Q: What does PET-OMat-S (machine-learned potential) give for ZnSiO3 in Ibam, #72 (+2.4% [001] uniaxial strain)?
A: The volume per atom is 14 Å3/atom.
Experimentally, unstrained ZnSiO3 (C2/c) has a volume of 11.05 Å³/atom (diffraction).